Formula & Symmetry & Case & observed & Theory & V/N [A^3/atom] \\
\hline
Ga2BN3 & Imm2 & at 2.5 GPa & - & DFT (r2SCAN) & 9.3 \\
B2 CuTi & Pm-3m & - & CuTi (P4/mmm): volume 14.08 Å³/atom (diffraction) & DFT (PBEsol) & 14.1 \\
orthorhombic CsPbBr$_3$ & Pnma & [010] axis strained uniaxially by -1.6% & unstrained CsPbBr3 (Pnma): volume 39.83 Å³/atom (diffraction) & MACE-MPA-0 (machine-learned potential) & 40.7 \\
As10Te3 & R-3m & - & - & rev-vdW-DF2 & 24.0 \\
NbSi3C4 & Amm2 & at 6 GPa & - & DFT (PBEsol) & 11.0 \\
Nb2RuCu3 & P63/mmc & - & - & PET-OMat-S (machine-learned potential) & 14.3 \\
monoclinic ordered BaSi$_{0.25}$Ge$_{0.75}$ & Cm & [010] axis strained uniaxially by -0.8% & - & DFT (r2SCAN) & 32.5 \\
orthorhombic RhB$_2$ & Pmmn & - & - & DFT (r2SCAN) & 9.2 \\
hexagonal MgCd$_5$Se$_6$ & P-62m & - & - & DFT (PBEsol) & 26.3 \\
monoclinic Sb$_3$Se$_2$S$_2$ & C2/m & - & - & DFT (r2SCAN) & 29.3 \\
SrSc2HfO6 & P-6m2 & - & - & DFT (r2SCAN) & 14.2 \\
Ba2LiAg3Sn4 & P-4m2 & - & - & BEEF-vdW & 28.2 \\